[TASK] SrAg2O2 (I41/amd, no. 141): calculated excess of the least direct gap over the band gap in TASK = 0.00 eV
[an optimally tuned hybrid (PBE-based, with a spin-orbit correction)] beta-Sr2SiO4 (P21/c): calculated excess of the least direct gap over the band gap, by the optimally tuned hybrid = 0.03 eV
[rev-vdW-DF2] Ba4GaO (P21/m, no. 11): density = 4.48 g/cm³, energy above competing phases = 66 meV/atom, states at Fermi level = 1.14 per eV per atom
[r2SCAN+rVV10] YPS (Pnma, no. 62): volume = 19.8 Å³ per atom
[r2SCAN+rVV10] Ag2GeTe2S (Cmc21, no. 36): density = 5.80 g/cm³, energy above competing phases = 57 meV/atom, cohesive energy = 3.16 eV/atom
[r2SCAN meta-GGA] Pd3Ag (Cmmm, no. 65): spin polarisation of the current, negative for the minority spin = -4 %, lowest plasma frequency of any direction = 5.83 eV, highest plasma frequency of any direction = 6.61 eV, resistivity times mean free path = 7.5 10⁻¹⁶ Ω m², resistivity times mean free path, along the best axis = 6.4 10⁻¹⁶ Ω m², resistivity times mean free path, along the worst axis = 9.0 10⁻¹⁶ Ω m²
[r2SCAN+rVV10] Ti2Sn (P63/mmc, no. 194): calculated band gap = 0.00 eV
[r2SCAN meta-GGA] Mg3CdSe4 (P-43m, no. 215): calculated least direct gap = 2.61 eV
[r2SCAN meta-GGA] Pt2InBi (P-6m2, no. 187): energy of formation = -0.46 eV per atom
[r2SCAN meta-GGA] Sc3Ti2N4 (P-3m1, no. 164), wavelength: 500, thickness: 10: least plasma energy over polarisations = 1.92 eV, ratio of the second-greatest to the greatest of the three principal plasma energies = 1, width of the clear window above the lowest plasmon = 0.00 eV, reflectance at 500 nm = 36 %, plasmonic quality −ε1/ε2 at 500 nm = 0.32, lightness L* = 77
[r2SCAN meta-GGA] alpha-SnWO4, (010) facet: ionization potential = 5.27 eV
[r2SCAN+rVV10] MgSn2Sb2 (Cmc21): bulk modulus = 36 GPa
[HSE06 hybrid DFT] CuIn2AsS2 (I-4m2, no. 119): energy of formation = -0.51 eV per atom
[r2SCAN meta-GGA] Cu3Au-type Ni3In: energy of formation = -0.04 eV per atom [experiment: Ni3In (P63/mmc): formation enthalpy = -46.93 kJ/mol (298.15 K, experimental value quoted from Schmid)]
[r2SCAN meta-GGA] LaSiO3F (P-62c, no. 190), (10-10) facet: ionization potential = 6.21 eV
[HSE06 hybrid DFT] Sr2CeO4 (Pbam): calculated band gap = 4.18 eV